First-principles data

formula, symmetry, case, method, remark, result, experiment
NaSr2SbO, P4/mmm, -, r2SCAN+rVV10, -, formation energy per atom -1.8 eV per atom, -
YAcO3, Pnma, -, PBE0, -, calculated smallest valence-to-conduction band separation at the same k-point 6.73 eV; calculated band gap including spin-orbit coupling 6.54 eV; density 7.61 g/cm3; E_hull (compound itself excluded from the hull) -2 meV/atom, -
PbMg2V2O8, I4_1cd, temperature: 300, "Boltzmann equation in PET-MAD, on a structure that the potential relaxed and DFT didn't", -, "coherence fraction κ_C/κ_L at 300 K (MLIP, BTE) 28.62 %; relative weight of the four-phonon channel in the scattering of phonons that carry heat, from MLIP-based Boltzmann transport at 300 K 4.7 %; MLIP-BTE mean free path Λ_50 at 50% thermal conductivity accumulation at 300 K 40.8 nm; aa component of the lattice thermal conductivity tensor at 300 K (phonon Boltzmann equation, ML interatomic potential) 1.98 W/m-K; lattice contribution to the thermal conductivity along b at 300 K (Boltzmann transport, ML interatomic potential) 1.98 W/m-K; c-axis phonon thermal conductivity κ_ph at T = 300 K (Boltzmann transport equation, MLFF) 2.73 W/m-K", -
Cs3Au7In10, P-3m1, -, r2SCAN, -, density 8.09 g/cm3; E_hull (compound itself excluded from the hull) 40 meV/atom; atomisation energy per atom 2.80 eV per atom; Fermi-level density of states 0.31 per eV per atom, -
NdOF, F-43m, -, r2SCAN+rVV10, -, formation energy per atom -4.1 eV per atom, "NdOF (R-3m): formation enthalpy = -1202 kJ/mol (powder, 298 K, oxide melt drop solution calorimetry)"
Zn3Ru8Te19, Cmc21, -, HSE06, -, calculated smallest valence-to-conduction band separation at the same k-point 1.34 eV, -
Cs2Cd2Te3, C2/c, temperature: 300, Boltzmann equation in r2SCAN+rVV10, -, "lattice thermal conductivity (κ_xx + κ_yy + κ_zz)/3 at 300 K (r2SCAN, BTE) 0.42 W/m-K; smallest eigenvalue of the κ_L tensor at 300 K (r2SCAN-BTE) 0.35 W/m-K; ratio of κ_L in the most conductive direction to that in the least conductive at 300 K (Boltzmann transport, r²SCAN) 1.34; mean fractional phonon linewidth ⟨Γ/ω⟩ at T = 300 K from vdW-corrected r²SCAN 3.8 %; coherence fraction κ_C/(κ_P + κ_C) at 300 K in vdW-corrected r2SCAN 32 %", -
(2 2 1)-oriented PbW2O6 surface, Fm-3m, -, r2SCAN, -, E_vac − E_F 4.1 eV, -
LiAl, Pmma, -, r2SCAN, -, net magnetic moment μ 0.0 μ_B/atom, -
(0 0 1)-oriented YPdSi2 surface, Cmcm, -, r2SCAN+rVV10, -, E_vac − E_F 4.2 eV, -
CuAlTe2, R3m, -, r2SCAN+rVV10, -, atomic volume 26 Å3/atom, -
(1 1 1)-oriented PaSi3 surface, Pm-3m, -, PBEsol, -, E_vac − E_F 3.7 eV, -
LaMgIO6, P-31c, temperature: 300, Boltzmann equation in r2SCAN, -, "isotropic average of the lattice thermal conductivity at 300 K at the r2SCAN level 4.9 W/m-K; smallest eigenvalue of the κ_L tensor at 300 K (r2SCAN-BTE) 4.77 W/m-K; ratio of κ_L in the most conductive direction to that in the least conductive at 300 K (Boltzmann transport, r²SCAN) 1.05; r2SCAN Boltzmann-equation mean phonon linewidth relative to frequency at 300 K 1.63 %; proportion of κ_L due to wave-like phonon tunnelling at 300 K (Boltzmann equation, r2SCAN) 6.99 %", -
BeAl3As3Te, R3m, -, r2SCAN, -, B_0 71 GPa, -
GeSb2Te, P6_3mc, -, HSE06, without spin-orbit coupling, calculated E_gap 0.1 eV, -
Sn3TeS6, C2, -, HSE06, -, calculated E_gap 0.8 eV, -